Simulation summary

According to r²SCAN, the gallium aluminum nitride Ga5AlN6 (space group Cmmm, orthorhombic) (+1% equibiaxial strain in (001)) has an energy difference ΔE with respect to the unstrained lattice of 2.107 meV per atom and a ⟨σ∥⟩ (tension positive) of 3.585 GPa.

According to B3LYP, HgMg3S3Se (space group R3m, rhombohedral) has a bulk modulus of 52 GPa.

At the MACE-MPA-0 (machine-learned potential) level, the yttrium palladium germanide YPdGe2 (space group R-3m, rhombohedral) shows a ΔEf of -0.7 eV per atom.

At the PET-OMat-S (machine-learned potential) level, the Ti-Mo-Cu compound Ti2MoCu (space group P4/mmm, tetragonal) shows an elastic constant C44 of 23.76 GPa, a Voigt-Reuss-Hill Poisson ratio ν_VRH of 0.378, a longitudinal wave velocity of the polycrystalline aggregate of 5.205 km/s, a polycrystalline transverse sound velocity of 2.308 km/s and a Debye characteristic temperature from elastic data of 312.6 K.

At the GGA-PBEsol level, CaLaIr (space group P3m1) shows a min. optical phonon freq. at Γ (imag. as negative) of 92.64 cm⁻¹.

According to GGA-PBEsol, the zinc aluminum tin nitride ZnAl2SnN4 (space group I-4, tetragonal) has a hole effective mass (harmonic mean over directions) of 0.515 m_e, a Voigt–Reuss–Hill shear modulus of 91.60 GPa, an E_VRH of 234.1 GPa, an elastic constant C11 of 245.9 GPa and an elastic constant C12 of 143.8 GPa.

According to rVV10, the tin titanium sulfide SnTi2S6 (space group C2/m, monoclinic) has an electron effective mass of 0.76 m_e.

According to HSE, the Ca-Au-Ag-In compound CaAuAgIn (space group F-43m, cubic) has an elastic constant C44 of 23.71 GPa, a Voigt-Reuss-Hill Poisson ratio ν_VRH of 0.363, a longitudinal wave velocity of the polycrystalline aggregate of 3.117 km/s, a polycrystalline transverse sound velocity of 1.446 km/s and a Debye characteristic temperature from elastic data of 173.7 K.

According to HSE, Cs2YbCl4 (space group I4/mmm) (remark: without LO-TO splitting) has a highest Γ-point phonon frequency of 228 cm⁻¹.

At the r²SCAN level, GeSi5Ti2V (space group C2, monoclinic) shows a resistivity ρ at 300 K of 15 micro-ohm cm.

According to SevenNet-l3i5 (machine-learned potential), Br5Cs2IZr (space group I4mm, tetragonal) has a bulk modulus of 9 GPa.

At the MS-PBEl level, Sr2Ag2NiO2Se2 (space group I4/mmm) (remark: doubtful) shows a ΔEf of -1.3 eV per atom.

According to HSE03, La2Ir2Ag (space group Immm) (on the lattice of La2Ir2Cu) has an electronic density of states near the Fermi level (within about 0.2 eV) of 0.544 states/eV per atom.

At the r²SCAN level, cubic CaF2 shows a longitudinal wave velocity of the polycrystalline aggregate of 6.855 km/s, a polycrystalline transverse sound velocity of 3.738 km/s and a Debye characteristic temperature from elastic data of 521.3 K. In experiments on it, the longitudinal speed of sound is 6.68 km/s (fluorite), the transverse speed of sound is 3.68 km/s (273.1 K, Hill average of single-crystal constants) and the Debye temperature is 474 K (fluorite, calorimetric).

According to DD-PBE0, the magnesium mercury zinc selenide Mg2HgZnSe4 (space group P3m1, trigonal) (using the Mg2HgZnS4 cell parameters) has a calculated energy band gap of 2.1 eV.

According to AM05, antifluorite Mg2Si (+2% equibiaxial strain in (111)) has a volume per atom of 22 Å3/atom. As measured, unstrained Mg2Si (Fm-3m) has a volume of 21.34 Å³/atom (diffraction).

According to HSE, AlBP2 (space group Pmn2_1, orthorhombic) (uniaxial strain ∥ [001]: +1.6%) has a calculated smallest valence-to-conduction band gap at the same k-point of 1.441 eV.

At the r²SCAN level, In2GaAl2As5 (space group R3m) (on the lattice of In2GaAl2P5) shows a ⟨dNN⟩ of 2.405 Å and a mean distance between the arsenic site and the 4 closest atoms of 2.447 Å.

At the MACE-MPA-0 (machine-learned potential) level, Ba2OsInO6 (space group Fm-3m) (remark: not the ground state; without LO-TO splitting) shows a highest Γ-point phonon frequency of 709 cm⁻¹.

At the HSE level, the gold indium gallium selenide Au2InGaSe4 (space group I-4, tetragonal) shows a ΔEf of -0.4 eV per atom.

At the GGA-PBEsol level, ordered Cd0.8Hg0.2Se (space group R3m, rhombohedral) shows a min. optical phonon freq. at Γ (imag. as negative) of 19.86 cm⁻¹.

At the HSE level, CNTi3W (space group Amm2, orthorhombic) shows an electronic density of states near the Fermi level (within about 0.2 eV) of 0.395 states/eV per atom.

At the r²SCAN level, Y6C3Se2S (space group C2/m) shows a min. optical phonon freq. at Γ (imag. as negative) of 122.4 cm⁻¹.

At the r2SCANh level, ordered Hg0.25Zn0.75S (space group Cm, monoclinic) shows a calculated smallest valence-to-conduction band gap at the same k-point of 2.212 eV.

According to GGA-PBEsol, BrCs2I4OTa (space group I4mm, tetragonal) has a volume per atom of 39 Å3/atom.

According to DFT-LDA, the barium magnesium telluride BaMgTe2 (space group Cm, monoclinic) has a volume per atom of 32 Å3/atom.

At the PBEsol+DMFT level, C2SiSnV4 (space group P-6m2, hexagonal) shows a max. long-lived d moment (PM state) of 0.238 μB, a largest instantaneous d-shell magnetic moment of 1.820 μB and a quasiparticle mass renormalization of 1.222.

At the r²SCAN level, Ga2SeTe2 (space group Imm2, orthorhombic) (+3% biaxial (001) strain at constant perpendicular cell length) shows a low-frequency dielectric constant of 11.

According to vdW-DF2, the Nb-Au compound Nb2Au3 (space group Immm, orthorhombic) has a ΔEf of -0.1 eV per atom.

According to rVV10, PdNO2Br6 (space group Cmmm) (at 1.5 GPa) has a volume per atom of 24 Å3/atom.

According to HISS+SOC, Al2Ga2GeSb2Te (space group C2, monoclinic) has a volume per atom of 28 Å3/atom.

According to MS2, the Ca-Ti-Ni compound CaTiNi2 (space group P4/mmm, tetragonal) has an electronic density of states near the Fermi level (within about 0.2 eV) of 0.700 states/eV per atom and a mean Fermi velocity ⟨vF⟩ of 3.264 10⁵ m/s.